Calculated properties

[HSE] 2H-ScCuO2 (P63/mmc), -3% uniaxial strain along [1-100], other dimensions held: theoretical E_g (direct) = 3.699 eV [expt.: unstrained ScCuO2 (3-layer polytype, R-3m): optical gap = 3.88 eV (powder, UV-vis absorption spectra)]
[GGA-PBEsol] AgRhCa2N (No. 123): resistivity–mean free path product in the basal plane = 35.94 10⁻¹⁶ Ω m², ρ × λ parallel to the c axis = 6.764 10⁻¹⁶ Ω m², Poisson's ratio from the Hill-averaged bulk and shear moduli = 0.274, longitudinal acoustic velocity (polycrystalline average) = 5.118 km s⁻¹, transverse wave speed c_T in a polycrystalline solid = 2.855 km s⁻¹, Debye temperature (elastic) = 356.9 K
[GGA-PBEsol] Sn4AuIr (No. 123) (remark: without LO-TO splitting): ω_max(Γ) = 174 cm-1
[HSE] Ti3NbSi4 (No. 6): theoretical E_g = 0.00 eV